Calculated properties

## ordered In0.5Ga0.5N [Pmc21, No. 26]
r²SCAN results
computed band gap: 0.86 eV
experiment: In0.5Ga0.5N (alloy, wurtzite, P63mc): band gap 1.75 eV (film, 295 K, optical absorption)

## Al2PSb [R3m], neutral P vacancy, 28-atom cell
HSE06 results
remark: doubtful
net spin moment of the cell: 1 μB

## L10 NiZn [P4/mmm], (110) surface, 11.5 Å film
GGA-PBEsol results
remark: doubtful: it includes the strain energy of another functional's geometry
surface energy: 1.94 J/m²

## vulcanite (CuTe) [Pmmn], sheet, 1 layer
revPBE+D3(BJ) results
density of states within about 0.2 eV of the Fermi level: 0.327 states/eV per atom

## ordered Mg0.4Hg0.4Zn0.2Te [Cm, No. 8]
GGA-PBEsol results
mean electron mass: 0.07 electron masses

## Y9Sc2InN12 [C2/m, No. 12]
GGA-PBE results
hole mass (harmonic mean over directions): 0.433 m_e
energy of mixing from Y3ScN4 and Y3InN4 in the R-3m structure: 4.894 meV/atom

## ordered In0.4Ga0.2Al0.4P [Cm, No. 8], neutral indium monovacancy (V(In)) (site 2 of 2), 30-atom simulation cell, with respect to the elemental phases
PBEsol+D3(BJ) results
remark: doubtful: it includes the strain energy of another functional's geometry
defect formation energy: 3.91 eV

## LiFeSSe (11-20) [P3m1, No. 156], 7.0-Å-thick slab
r²SCAN results
remark: doubtful
surface energy: 0.04 J/m²

## Ir3Te4Se4 [P-1], S substituting for Se (3-fold site), 1 in 12
GGA-PBE results
density of states within about 0.4 eV of the Fermi level: 0.345 states/eV per atom

## YbBiSb [Amm2, No. 38]
PET-OMat-S (machine-learned potential) results
remark: without LO-TO splitting
top optical phonon: 118 cm⁻¹

## ordered Ga0.4Al0.6 [Immm, No. 71], neutral aluminum-on-gallium antisite (Al(Ga)), calculated in a cell of 35 atoms
GGA-PBEsol results
density of states within about 0.4 eV of the Fermi level: 0.399 states/eV per atom

## hexagonal La2O3 [P-3m1, No. 164], neutral interstitial lanthanum (La(i)), La-rich case, periodic cell with 30 atoms
GGA-PBE results
remark: doubtful: it includes the strain energy of another functional's geometry
defect formation energy: 6.40 eV